Br6Cs2GeMg (P6_3mc)
functional: hybrid DFT (HSE06)
calculated electronic band gap: 3.87 eV

Ta2Te3 (C2/m)
functional: optB86b-vdW
calculated electronic band gap: 0.00 eV

Ca2ScNbO6 (R3)
functional: hybrid DFT (HSE06)
calculated electronic band gap: 5.19 eV

cubic perovskite Cl3CsMg
functional: hybrid DFT (HSE06)
calculated electronic band gap: 5.50 eV
lab value: Cl3CsMg (P63/mmc): band gap = 8.5 eV

ScIrTe (F-43m)
functional: DFT (r2SCAN)
calculated electronic band gap: 0.00 eV

ordered TlW0.5Mo0.5O4 (P3)
functional: DD-r2SCANH with spin-orbit coupling
calculated electronic band gap: 5.32 eV

AsGeTe (P3m1)
functional: DFT (r2SCAN)
calculated electronic band gap: 0.00 eV

INbTe4 (C2/m)
functional: hybrid DFT (HSE06)
calculated electronic band gap: 0.79 eV